Simulation summary

Within DFT-HSE06, AcNbO4 (Pnma) is found to have a theoretical electronic band gap of 4.61 eV.
Within DFT-r2SCAN, triclinic Mo$_{4}$Sb$_{2}$O$_{17}$ (P$\bar{1}$) is found to have an incompressibility of 58 GPa.
Within DFT-r2SCAN, tetragonal Rh2SmGe2 (P4/nmm) (remark: 4f moments left out) is found to have a total magnetic moment per atom of 0.00 μB per atom.
the (11$\bar{2}$0) hexagonal GeSi$_{4}$C$_{5}$ surface (P6$_{3}$mc) was studied in r²SCAN+rVV10, where its surface energy σ equals 2.93 J/m2.
Within DFT-r2SCAN, WFeAl2Si2 (F222) is found to have a mean atomic volume of 13.0 Å^3/atom.
Within DFT-r2SCAN, the (10$\bar{1}$1) rhombohedral Ag$_{14}$Pd$_{3}$Ba$_{2}$ surface (R$\bar{3}$m) is found to have a work function of 3.35 eV.
Within DFT-r2SCAN, the (101) tetragonal Sr$_{5}$Ge$_{3}$ surface (P4/ncc) is found to have a work function of 2.57 eV.
orthorhombic AgYBaSe$_{3}$ (Cmcm) was studied in DD-r²SCANH with spin-orbit coupling, where its theoretical electronic band gap equals 2.40 eV.
Within DFT-r2SCAN, monoclinic Pd$_{4}$YBa$_{3}$ (P2$_{1}$/m) is found to have a weighted surface energy of the Wulff shape of 0.44 J/m2, a fraction of the Wulff shape covered by the predominant {hkl} family of 46 %, a flatness of the equilibrium crystal shape of 1.72, an equilibrium crystal shape (ECS) elongation of 1.13, an ECS sphericity of 0.84 and a 5 nm particle formation energy of -0.510 eV/atom.
Within DFT-r2SCAN, rhombohedral Mg$_{2}$Li$_{2}$O$_{3}$ (R$\bar{3}$m) is found to have a density of 3.04 g cm⁻³, an energy relative to the most stable decomposition products of 28 meV atom⁻¹ and an energy of cohesion of 4.68 eV/atom.
Within DFT-r2SCAN, trigonal Zr$_{2}$HfN$_{3}$ (P$\bar{3}$m1) is found to have an incompressibility of 268 GPa.
rhombohedral Sn$_{10}$Ga$_{3}$Zn$_{3}$Ni$_{8}$ (R3m) was studied in DFT-r2SCAN, where its mean atomic volume equals 17.8 Å^3/atom.
Within r²SCAN+rVV10, 1T-zirconium(IV) sulfide is found to have a theoretical electronic band gap of 1.16 eV. Experiment gives it a band gap of 1.78 eV (single crystal, optical absorption).
The (30-1) surface of Y4Pt9Al24 (P-1) was studied in DFT-r2SCAN, where its work function equals 4.37 eV.
monoclinic Nd$_{2}$La$_{6}$O$_{10}$NF (P2/m) was studied in DFT-r2SCAN, where its modulus of rigidity equals 45 GPa and its modulus of elasticity equals 119 GPa.
Hf4C3O (Pm-3m) was studied in DFT-r2SCAN, where its weighted surface energy of the Wulff shape equals 1.70 J/m2, its fraction of the Wulff shape covered by the predominant {hkl} family equals 100 %, its flatness of the equilibrium crystal shape equals 1, its equilibrium crystal shape (ECS) elongation equals 1, its ECS sphericity equals 0.81 and its 5 nm particle formation energy equals -1.308 eV/atom.